Bi2Sb2SeTe5 [Pm], sheet, 1 layer; PET-OMAD-S (machine-learned potential) (remark: doubtful: it includes the strain energy of another functional's geometry); ΔE_f -0.17 eV atom⁻¹
fcc NiH; AM05; density of states N(E) averaged over approximately E_F ± 0.4 eV 0.549 states/eV per atom
A15 Nb3Ga [Pm-3n]; r²SCAN; unit cell dimension a 5.164 Å [measured: a = 5.171 Å (Cr3Si type, annealed)]
ilmenite-type LiTaO3; PBE; average volume per atom 11.5 Å^3/atom [measured: LiTaO3 (R3c): volume = 10.56 Å³/atom (diffraction)]
intermetallic Ti2CuAl [Cmmm]; PBEsol; density of states N(E) averaged over approximately E_F ± 0.4 eV 0.969 states/eV per atom; G_Hill 53.65 GPa; aggregate Young's modulus Y (VRH) 141.5 GPa; Poisson's ratio (Hill) 0.318
intermetallic LaBi, (001)-cut slab, about 10 Å thick, with Ga for the outermost La; PBE; calculated energy gap 0.00 eV
B1 NaBr, (110) face, 8.4 Å film; r²SCAN; E_surf 0.32 J/m2 [measured: NaBr (Fm-3m): surface energy = 0.178 J/m² ((001) face, extrapolated to 0 K, cleavage or contact angle)]
Be3ZnSTeSe2 [Cm], (010) face, 11.4 Å film; r2SCAN+D4; calculated direct band gap 2.153 eV
cubic BAs [F-43m]; LAK (remark: doubtful: it includes the strain energy of another functional's geometry); ΔE_f -0.09 eV atom⁻¹
cesium lead oxide Cs2PbO3 [Cmcm]; PBEsol; unit cell dimension a 11.27 Å; cell length b 7.758 Å; lattice parameter c 6.075 Å
Ni3Fe [I4/mmm], (100) surface, 7.0 Å film; r²SCAN; density of states N(E) averaged over approximately E_F ± 0.2 eV 0.855 states/eV per atom; spin polarization near the Fermi level -66.58 %; largest single-site spin moment (m_max) 3.218 μ_B
vanadium molybdenum nitride VMo3N4 [P-3m1]; PBEsol; density of states N(E) averaged over approximately E_F ± 0.4 eV 0.433 states/eV per atom